Calculated properties

According to DD-RSH-CAM, as a correction to r2SCAN, the (111) surface of La3Si6N11 (space group P4bm) (remark: from the mean of two faces 1.3 eV apart) has a depth of the valence band maximum below the vacuum level from DD-RSH-CAM of 5.74 eV and a DD-RSH-CAM electron affinity of 0.85 eV.

At the DD-RSH-CAM, as a correction to r2SCAN+rVV10 level, a (100)-oriented surface of wurtzite-derived Mg2PN3 (atoms: as cut) shows a depth of the valence band maximum below the vacuum level from DD-RSH-CAM of 4.16 eV and a DD-RSH-CAM electron affinity of -1.90 eV.

At the DD-RSH-CAM, as a correction to r2SCAN+rVV10 level, the (11-1) surface of Ba2SrTeO6 (space group C2/m) (remark: from the mean of two faces 0.7 eV apart; about 1.3 eV less on a face of like energy) shows a depth of the valence band maximum below the vacuum level from DD-RSH-CAM of 6.60 eV and a DD-RSH-CAM electron affinity of -0.53 eV.

At the DD-RSH-CAM, with the vacuum from r2SCAN+rVV10 level, a (101)-oriented surface of UO2Cl2 (space group Pnma) shows a depth of the valence band maximum below the vacuum level from DD-RSH-CAM of 9.39 eV and a DD-RSH-CAM electron affinity of 4.11 eV.

At the DD-RSH-CAM, as a correction to r2SCAN+rVV10 level, a (100)-oriented surface of MgTlF3 fluoroperovskite shows a depth of the valence band maximum below the vacuum level from DD-RSH-CAM of 7.19 eV and a DD-RSH-CAM electron affinity of 0.60 eV.

According to DD-RSH-CAM, as a correction to r2SCAN, a (01-12)-oriented surface of ilmenite-type SnCaO3 has a depth of the valence band maximum below the vacuum level from DD-RSH-CAM of 7.90 eV and a DD-RSH-CAM electron affinity of 1.58 eV. In experiments on SnCaO3 (Pnma), the ionisation energy is 8.305 eV (film, 12 nm, in situ UPS).

At the DD-RSH-CAM, as a correction to r2SCAN+rVV10 level, a (10-10)-oriented surface of Al2Cs3H3F6 (space group P6_3/m) shows a depth of the valence band maximum below the vacuum level from DD-RSH-CAM of 7.48 eV and a DD-RSH-CAM electron affinity of -0.45 eV.

According to DD-RSH-CAM, as a correction to r2SCAN, a (11-20)-oriented surface of GaTlO3 (space group P6_3/mmc) (against: water) has a depth of the valence band maximum below the vacuum level from DD-RSH-CAM of 7.42 eV and a DD-RSH-CAM electron affinity of 4.82 eV.